Computed values

According to optB88-vdW, Bi4Ti3O12 (space group C2/m) (at 4 GPa) has a mean electron effective mass of 0.40 m_e.
According to PBE, SnSiO4 (space group I-4) has a volume of 18 Å³/atom.
According to PBE0@PBE, NaSbBr2Cl2 (space group Pm) (+2% biaxial strain in the (100) plane) has a theoretical band gap of 3.1 eV.
According to r²SCAN, AgCo2Ni (space group Pmm2) (constrained to the RhCo2Ni lattice) has a net magnetic moment of 1.1 μB/atom.
At the PET-MAD-S 1.6 (machine-learned potential) level, HfN7Nb4Ta2 (space group Cm) shows a formation energy of -1.3 eV/atom.
According to GW (G0W0@PBE), LiI (space group Fm-3m) (at 1 GPa) has a theoretical smallest direct gap of 6.198 eV. When LiI (rock salt, Fm-3m) at ambient pressure is measured, the band gap is 6.1 eV (mostly low-temperature values).
At the HSE03 level, YAlN2 (space group P4/mmm) shows a theoretical smallest direct gap of 1.342 eV.
According to rVV10, WMo2VSe8 (space group P-6m2) (+1% biaxial strain in the (0001) plane) has a net magnetic moment of 0.1 μB/atom.
According to LDA, Mg2Y (space group P63/mmc) has a formation energy of 0.0 eV/atom.
At the LDA level, ordered Cd0.25Zn0.25Hg0.5Te (space group P-42m) (+1% axial strain in the [001] direction) shows a volume of 32 Å³/atom.
According to LDA, wurtzite CdS (space group P63mc) has a theoretical smallest direct gap of 0.928 eV. In the lab, it shows a band gap of 2.42 eV (hexagonal).
According to HSE06@PBE, GeO7SiY2 (space group Cm) has a theoretical band gap of 6.3 eV.
At the SevenNet-l3i5+D3(BJ) (machine-learned potential) level, GeO8Sc4 (space group C2/m) shows a formation energy of -3.1 eV/atom.
At the PBE level, GaO6TaTi (space group P42nm) (2.5 GPa) shows a volume of 11 Å³/atom.
According to AM05, Ge2Si2Ti3W (space group Pm) has a density of states within about 0.2 eV of the Fermi level of 0.545 states/eV per atom.
According to PBE, Cu4ScY3 (space group Im-3m) (biaxially strained by -1.5% in the (001) plane) has a density of 5.914 g/cm³, a mean distance to the nearest neighbour of 2.955 Å, a shortest distance from Y to its first shell of neighbours of 2.955 Å, a longest distance from Y to its first shell of neighbours of 2.955 Å and a strain normal to the (001) plane of 1.424 %.
At the PBEsol level, Al2MgO6Zr (space group Imm2) shows a hole mass (harmonic mean over directions) of 1.253 m_e.
According to r²SCAN, Heusler GaLiPd2 (remark: without LO-TO splitting) has a highest zone-center phonon frequency of 411 cm-1.
According to PW91, PbSi (space group Pm-3m) has a volume of 24 Å³/atom.
According to PBEsol, MgPt (space group R-3m) has a density of states within about 0.2 eV of the Fermi level of 0.455 states/eV per atom, a mean Fermi velocity of 7.922 10⁵ m/s and an energy relative to the P213 structure of 125.1 meV/atom.
According to r²SCAN, ordered Al0.75Ga0.25N (space group Pm-3m) has a theoretical band gap of 2.5 eV. When Al0.75Ga0.25N (alloy, wurtzite, P63mc) is measured, the band gap is 5.25 eV (film, 300 K, deep-UV photoluminescence).
According to WC, ordered In0.75Ga0.25As0.5Sb0.5 (space group Cm) has a theoretical band gap of 0.0 eV.
At the PET-MAD-S 1.6 (machine-learned potential) level, MoWO6 (space group P4mm) (+2.25% biaxial strain in the (001) plane) shows a volume of 14 Å³/atom.
At the r²SCAN level, BaPd2Sb2 (space group P4/mmm) shows a volume of 26 Å³/atom.
At the PBE level, AlC2Ta3 (space group P63/mmc) shows a density of states within about 0.4 eV of the Fermi level of 0.194 states/eV per atom.
At the MEAM (force field) level, Mn2Co3Ni3 (space group Pmm2) shows a volume of 11 Å³/atom.
According to LDA, NbReTe4 (space group P3m1) (remark: doubtful: it includes the strain energy of another functional's geometry) has a formation energy of -0.1 eV/atom.
According to optB88-vdW, ClPW (space group P-6m2) (constrained to the WPBr lattice) has a density of states within about 0.2 eV of the Fermi level of 0.894 states/eV per atom.
At the PBE level, MoO6Te (space group P4/mmm) (remark: doubtful) shows a density of states within about 0.2 eV of the Fermi level of 0.030 states/eV per atom.
According to PBE+D3(BJ), ordered AlP0.5Sb0.5 (space group R3m) (4 GPa) has a hole mass (harmonic mean over directions) of 0.238 m_e.
At the HSE06@PBE level, demicheleite-(Br) (bismuth sulfobromide) (+2.4% axial strain in the [010] direction) shows a theoretical band gap of 2.5 eV. In experiments on unstrained BiSBr (Pnma), the band gap is 1.95 eV (experimental value quoted from Springer Materials).
At the PBE+D3(BJ) level, InTe (indium monotelluride) (space group P-6m2) (biaxially strained by +1.5% in the (0001) plane) shows a strain normal to the (0001) plane of -1.332 %.